Simulation summary

Crystal  Space group  Theory  Remark  Result  observed
Hf$_{3}$NbCN$_{3}$  Immm, #71  PET-MAD-S 1.6 (machine-learned potential)  -  lowest optical phonon at the zone centre (negative if imaginary) 121.4 cm⁻¹  -
2H-MoTe$_{2}$  -  hybrid DFT (HSE06)  doubtful: it includes the strain energy of another functional's geometry  formation energy -0.33 eV/atom  MoTe2 (P21/m): formation enthalpy -84 kJ/mol (powder, 298.15 K, quoted from O'Hare and Hope)